| Compound | Space group | System | Functional | Result | measured |
|---|---|---|---|---|---|
| tetragonal Ba122 | I4/mmm, tetragonal | - | DFT-PBEsol | cell volume per atom 19 Å^3/atom | volume 20.43 Å³/atom (293 K, diffraction) |
| Bi4GeTe7 | P-3m1, trigonal | neutral Ge antisite on the Bi site (Ge_Bi) (site 2 of 2), pure-element reservoirs, 36-atom supercell | rev-vdW-DF2 | formation enthalpy 0.8 eV | - |